[rev-vdW-DF2] zinc silicon nitride [P6̄m2], pressure: 6 GPa: density of electronic states g(E) within roughly 0.2 eV on either side of the Fermi level = 0.378 states/eV per atom, mean Fermi velocity ⟨vF⟩ = 3.652 10⁵ m/s
[PBE+U] NbVS₅ [Pmn2₁]: atomic volume = 29.1 Å³ per atom
[DFT (PBE)] AsMn₂SbO₆ [R3m]: formation energy = -1.40 eV/atom
[DFT (r2SCAN)] praseodymium(III) oxide [P3̄m1]: atomic volume = 15.2 Å³ per atom [experiment: Pr2O3 (P321): volume = 15.40 Å³/atom (diffraction)]
[DFT (PBE)] VSeTe [P-6m2]: magnetic moment = 0.28 μ_B/atom
[SevenNet-l3i5 (machine-learned potential)] pyrite-type HAlO₂, +2.4% [001] uniaxial strain, lateral dimensions fixed: energy difference ΔE with respect to the unstrained lattice = 4.771 meV per atom, uniaxial normal stress (compression negative) = 8.868 GPa
[DFT (PBEsol)] W2MoO9 [Cmmm]: cell parameter a = 7.407 Å, b = 12.80 Å, c-axis length = 3.803 Å, crystal density = 5.598 g/cm³, mean NN distance = 1.901 Å, shortest bond length from O to its first coordination sphere = 1.897 Å
[DFT (LDA)] SnGeO2 [P4/nmm], -1.5% biaxial strain in the (001) plane: calculated E_gap = 0.69 eV
[DFT (r2SCAN)] cadmium diphosphide [I4₁22]: calculated E_gap = 1.12 eV [experiment: CdP2 (P43212): band gap = 2.06 eV (single crystal, 300 K)]
[DFT (r2SCAN)] RbPb2PBr2 [P-6m2] (remark: without LO-TO splitting): maximum zone-center phonon frequency (no LO-TO splitting) = 219 cm^-1
[DFT (PBEsol)] BaEuV2O6 [P4/mmm]: largest atomic spin magnetic moment = 6.418 μ_B
[EAM (force field)] fluorite-type Al₂Cu, starting from the Fm-3m structure: atomic volume = 17.0 Å³ per atom [experiment: Al2Cu (I4/mcm): volume = 14.96 Å³/atom (diffraction)]
[PET-OMAD-S (machine-learned potential)] Ga₂Al₂NP₃ [Pm]: shear modulus (VRH average) = 48.61 GPa, Young's modulus (Voigt–Reuss–Hill average) = 124.0 GPa, polycrystalline Poisson's ratio ν (Hill average) = 0.275, empirical Vickers hardness estimate = 7.340 GPa, aggregate compressional wave velocity VP = 6.685 km s⁻¹, S-wave velocity of the polycrystalline material = 3.723 km s⁻¹
[r²SCAN+rVV10] ordered MoS₀.₅Se₁.₅ [P3̄m1], biaxial ε∥ = -0.75%, (0001) plane: harmonic mean of the directional hole effective masses = 1.095 m_0
[DFT (PBE)] ZrHfMo2Si4 [Pmm2]: atomic volume = 16.6 Å³ per atom
[DFT (PBE)] ordered Ge₀.₅Si₀.₅O₂ [C2], biaxial ε∥ = -0.75%, (001) plane (remark: doubtful): harmonic mean of the directional hole effective masses = 3.485 m_0
[rev-vdW-DF2] ZrSiC₂ [P6̄m2]: atomic volume = 15.5 Å³ per atom
[DFT (r2SCAN)] delafossite silver indium oxide [R3̄m]: shear modulus (VRH average) = 31.76 GPa, Young's modulus (Voigt–Reuss–Hill average) = 87.94 GPa, elastic constant C11 = 180.7 GPa, elastic constant C12 = 75.43 GPa, elastic constant C13 = 86.96 GPa
[DFT (PBE)] ZnFeO₂ [Pmmm]: crystal density = 6.253 g/cm³, mean NN distance = 2.164 Å, cell parameter a = 2.985 Å, b = 3.150 Å, c-axis length = 4.329 Å, mean Zn-site bond distance (CN = 6) = 2.168 Å
[DFT (PBEsol)] GdAg₃B [Pm3̄m]: crystal density = 9.293 g/cm³, mean NN distance = 2.407 Å, cell parameter a = 4.445 Å, mean Ag-site bond distance (CN = 2) = 2.223 Å
[SevenNet-l3i5 (machine-learned potential)] ordered In₀.₅Ga₀.₅P₀.₆₂₅As₀.₃₇₅ [Cm]: elastic Debye temperature θD = 309.3 K
[HSE06@PBE] hexagonal yttrium oxide [P3̄m1], biaxial ε∥ = -2%, (101̄0) plane: calculated E_gap = 5.95 eV [experiment: unstrained Y2O3 (Ia-3): band gap = 5.6 eV (approximate)]
[PET-MAD-S 1.6 (machine-learned potential)] SrHfBr₂ [P3̄m1] (remark: without LO-TO splitting): maximum zone-center phonon frequency (no LO-TO splitting) = 132 cm^-1
[SevenNet-0 (machine-learned potential)] MgZnBiI [P3m1] (remark: doubtful: it relaxed to a cell whose proportions differ from the given one's by over 8%): elastic constant C44 = 9.10 GPa, polycrystalline Poisson's ratio ν (Hill average) = 0.396